Simulation summary

We ran PBE on orthorhombic chromium(II) orthosilicate (Fddd) and found that its volume is 11.3 Å³ per atom. When it is measured, the volume is 10.89 Å³/atom (diffraction).

When Nd3NiAlS7 (P63) is calculated with PBE, the volume is 21.8 Å³ per atom.

When Sb2Se3 (C2/m) is calculated with r2SCANh, the computed smallest direct gap is 1.280 eV. In experiments on Sb2Se3 (phase not stated), the smallest direct gap is 1.17 eV (polycrystal, stoichiometric).

When orthorhombic SnSi₂O₆ (C222) is calculated with PBEsol, the energy of formation is -2.27 eV per atom.

We ran LDA on hexagonal TlTaSe₄ (P6̄m2) (remark: doubtful: it includes the strain energy of another functional's geometry) and found that its energy of formation is -0.22 eV per atom.

When orthorhombic Ge₇Si (Cmm2) (+2% (001) biaxial strain, out-of-plane dimension fixed) is calculated with PET-OMat-S (machine-learned potential), the energy relative to the unstrained cell is 8.190 meV/atom and the mean in-plane stress, positive in tension is 2.664 GPa.

When spinel zinc thiochromite (Fd3̄m) (-1.6% (001) biaxial strain) is calculated with PBE, the net moment is 0.86 μB per atom. Experimentally, unstrained ZnCr2S4 (Fd-3m) has a saturation moment per atom of 0.8571 μB (single crystal, in a saturating field, 1.5 K, pulsed-field magnetisation).

When Li3Os3PdO8 (R-3m) is calculated with PBEsol, the energy of formation is -0.92 eV per atom.

When CsCl-type cobalt monosilicide (Pm3̄m) is calculated with LDA (remark: doubtful), the net moment is 0.24 μB per atom.

We ran HSE06@PBE on tetragonal aluminum antimonate (I4̄) (pressure: 1.5 GPa) and found that its computed band gap is 4.78 eV.

We ran PBE+D3(BJ) on monoclinic LuNbSe₆ (Pm) and found that its volume is 22.2 Å³ per atom.

When Ta3NbO10 (Pmm2) (+1.5% biaxial strain in the (001) plane) is calculated with HSE06@PBE, the computed smallest direct gap is 4.161 eV.

We ran r2SCAN on orthorhombic Li₅PS₄Cl₂ (Amm2) and found that its lattice constant a is 7.163 Å, its lattice constant b is 10.37 Å, its lattice constant c is 5.943 Å, its density is 1.992 g/cm³, its mean distance to the nearest neighbour is 2.219 Å and its shortest distance from S to its first shell of neighbours is 2.049 Å.

When rhombohedral Pt₃Pb₂TeS (R3m) (-1.5% uniaxial deformation along [0001]) is calculated with PBE, the volume is 23.9 Å³ per atom.

We ran PBEsol on TiMo3Al2C2 (P3m1) (+1% uniaxial strain along [0001]) and found that its energy relative to the unstrained cell is 1.071 meV/atom and its uniaxial stress, positive in tension is 2.665 GPa.

When SnTa3CGe3 (Cm) is calculated with r2SCAN, the density of states within about 0.2 eV of the Fermi level is 0.339 states/eV per atom.

We ran SevenNet-0 (machine-learned potential) on LiAgH2O2 (Pma2) (remark: doubtful: it relaxed to a cell whose proportions differ from the given one's by over 8%) and found that its energy of formation is -1.02 eV per atom.

When orthorhombic Fe₂PtCo (Pmmm) is calculated with RPBE (remark: doubtful: it relaxed to a cell whose proportions differ from the given one's by over 8%), the density of states within about 0.2 eV of the Fermi level is 1.023 states/eV per atom, the mean Fermi velocity is 2.883 10⁵ m/s, the spin polarisation near the Fermi level is -73.17 % and the largest spin moment on one atom is 2.957 μB.

When ilmenite-type manganese metastannate (R3̄) (-0.75% uniaxial deformation along [11̄00]) is calculated with PET-OMat-S (machine-learned potential), the energy relative to the unstrained cell is 0.422 meV/atom and the uniaxial stress, positive in tension is -1.378 GPa.

When monoclinic Y₂TaNbO₈ (C2) (+0.75% uniaxial deformation along [001]) is calculated with MACE-MPA-0 (machine-learned potential), the volume is 12.8 Å³ per atom.

We ran PBE on rhombohedral Co₃RuGeSi₃ (R3) and found that its energy of formation is -0.48 eV per atom.

When orthorhombic PtPdSi₂ (Pmn2₁) is calculated with PBE, the density is 9.761 g/cm³ and the mean distance to the nearest neighbour is 2.446 Å.

We ran PBE+D3(BJ) on orthorhombic Mo₃WS₈ (Pmm2) and found that its density is 5.823 g/cm³, its mean distance to the nearest neighbour is 2.400 Å, its lattice constant a is 3.150 Å, its lattice constant b is 12.08 Å, its lattice constant c is 5.456 Å and its mean distance from the W site to its 6 nearest neighbours is 2.403 Å.

We ran TPSS on rhombohedral KLiNb₂O₆ (R32) and found that its hole mass (harmonic mean over directions) is 1.964 m_e.